| Formula | Symmetry | Case | Functional | Volume [Å³/atom] | experiment |
|---|---|---|---|---|---|
| YGaO3 | Pnma | - | r²SCAN+rVV10 | 12.2 | - |
| TiW10Mo3S | P4/nmm | - | r²SCAN | 16.0 | - |
| Re2B3 | P-6m2 | - | r²SCAN | 9.7 | - |
| MgCu | Pm-3m | - | r²SCAN | 15.2 | - |
| Cs3Ga6Ge7As4 | F-43m | - | r²SCAN+rVV10 | 24.4 | - |
| Na2LaAcO2N2H2 | C2/m | - | r²SCAN | 14.7 | - |
| CsLuAu2Sb2 | P63/mmc | - | PBEsol | 29.0 | - |
| BiAsO3 | P21/c | - | r²SCAN | 17.0 | - |
| Tl4Pb8Bi4HTe16 | I4mm | spin polarization neglected | r²SCAN | 33.7 | - |
| TlLaTe2 | R-3m | - | r²SCAN+rVV10 | 37.3 | - |
| MnSn | Pnma | - | r²SCAN | 19.9 | - |
| LiIn2AsTeSe | Imm2 | - | r²SCAN+rVV10 | 28.7 | - |
| La2O(O2)2 | C2/c | - | r²SCAN | 14.3 | - |
| SrZr2NbTe2 | P4/mmm | - | r²SCAN+rVV10 | 24.3 | - |
| Co2Pt7 | P63/mcm | - | r²SCAN | 14.6 | - |
| Ti3BN | Pnma | - | r²SCAN | 11.7 | - |
| Sr2LaAl3Sn2O12 | I41/acd | - | r²SCAN+rVV10 | 12.8 | - |
| Zn15In2O18 | Amm2 | - | r²SCAN | 11.9 | - |
| 1T-NbS2 | P-3m1 | - | r²SCAN+D4 | 19.7 | - |
| Sr2Th3Hf5N10 | C2/m | - | PBEsol | 13.8 | - |
| CsAu | Fm-3m | - | r²SCAN+rVV10 | 45.5 | CsAu (Pm-3m): volume = 38.60 Å³/atom (293 K, diffraction) |
| Sr4AgO6 | C2/c | - | r²SCAN | 15.2 | - |
| NaAlSnP2 | R3m | - | r²SCAN+rVV10 | 23.6 | - |
| Rb2NiTeO6 | P-3m1 | - | r²SCAN+U | 16.5 | - |